formula, space group, case, theory, remark, theoretical minimum vertical band gap [eV], experiment
lanthanum aluminate, "P63/mmc, hexagonal", -, HSE06@PBE, -, 5.087, "LaAlO3 (perovskite, R-3c): band gap 5.6 eV"
ordered Sc0.5In0.25Al0.25N, "I-4m2, tetragonal", +1.6% biaxial strain in the (100) plane, PBE0, -, 3.557, -
SnO, Pmn21, "+1% biaxial strain in the (010) plane, other dimensions held", PBE+D3(BJ)+SOC, doubtful: it relaxed to a cell whose proportions differ from the given one's by over 8%, 1.569, unstrained SnO (P4/nmm): smallest direct gap 2.5 eV
calcium hexaboride, "Pm-3m, cubic", +2.4% biaxial strain in the (110) plane, HSE06, "doubtful: the step to a band edge, which was taken from another method's bands, may not hold here", 0.593, "unstrained CaB6 (cubic hexaboride, Pm-3m): band gap 1.15 eV (single crystal, ARPES combined with RIXS and x-ray absorption)"
SnO2, P3221, -, revPBE, -, 2.013, "SnO2 (tetragonal, P42/mnm): band gap 3.6 eV"
NaMgSb, P4/nmm, "-3.6% biaxial strain in the (001) plane, other dimensions held", PBE0@PBE, -, 2.377, -
ordered In0.125Ga0.125Al0.75N, "Pm, monoclinic", -2.4% uniaxial strain along [010], HSE06@PBE, -, 3.654, -
ZrSnS3Se, "P3m1, trigonal", -, PBE+D3(BJ), -, 1.082, -